r2SCAN predicts that CaNbO3(OH) (#7) has a crystal density of 4.10 g/cc, an energy relative to competing phases of 11 meV/atom and a cohesion energy of 5.90 eV per atom.
r2SCAN predicts that KLi2BO3 (Amm2) has an atomic volume of 15 Å³/atom. Experimentally, KLi2BO3 (Pnma) has a volume of 11.82 Å³/atom (diffraction).
r2SCAN, for one domain at 0 K predicts that CaHF (#216) has an abs(d33) of 0.0 pC/N.
r2SCAN gives MgTi5As2O16 (#65) a crystal density of 4.59 g/cc, an energy relative to competing phases of 45 meV/atom and a cohesion energy of 5.86 eV per atom.
r2SCAN+D4 gives 2H-MoSe2 (P63/mmc) an exfoliation energy (E_exf) of 19.7 meV/Å^2.
r2SCAN predicts that OsO2Cl (#123) has a crystal density of 6.28 g/cc, an energy relative to competing phases of 106 meV/atom, a cohesion energy of 4.63 eV per atom and a DOS at the Fermi level of 0.21 per eV per atom.
r2SCAN+D4 gives SeO2 (Ama2) a crystal density of 4.34 g/cc. Experiment gives SeO2 (selenolite, P42/mbc) a density of 4.162 g/cm³.
r2SCAN gives SrRh6As4 (#187) a mean absorption cross section per unit volume of a small sphere in water at wavelengths from 700 to 1350 nm of 4.8 μm² per μm³ and a mean absorption cross section per unit volume of a small sphere in water at wavelengths from 400 to 700 nm of 13.2 μm² per μm³.
r2SCAN+rVV10 predicts that Y3CdN (#221) has an energy relative to competing phases of 13 meV/atom and a DOS at the Fermi level of 0.36 per eV per atom.
r2SCAN+D4 gives Li2HgO2 (#139) a crystal density of 5.93 g/cc.
r2SCAN+rVV10 gives Cs2NbO2N (#62) a ΔEf of -2.0 eV per atom.
self-consistent phonons (a learned potential corrected by r2SCAN+rVV10, on DFT's structure as the potential relaxed it when warm) gives BaPo (Fm-3m) a vibrational free energy at 300 K from SCPH with an r2SCAN-corrected potential of -88.9 meV/atom, a mean atomic volume at 300 K by SCPH with an r²SCAN-corrected machine-learned force field of 46.26 Å³/atom and a lattice anharmonicity σ from SCPH at 300 K, structure optimised using a machine-learned force field corrected to r²SCAN with rVV10 dispersion of 0.24.
r2SCAN gives BaRu2Sn2 (#70) a total magnetic moment per atom of 0.0 μB/atom.
r2SCAN predicts that Ba2DyTaO6 (#87) (remark: 4f levels left out) has a computed E_gap of 4.1 eV.
HSE06 predicts that Zn(OH)F (#62) has a computed smallest valence-to-conduction band separation at the same k-point of 4.87 eV.
r2SCAN+D4 predicts that LaTeCl (P4/nmm) has an ε(0) of 17.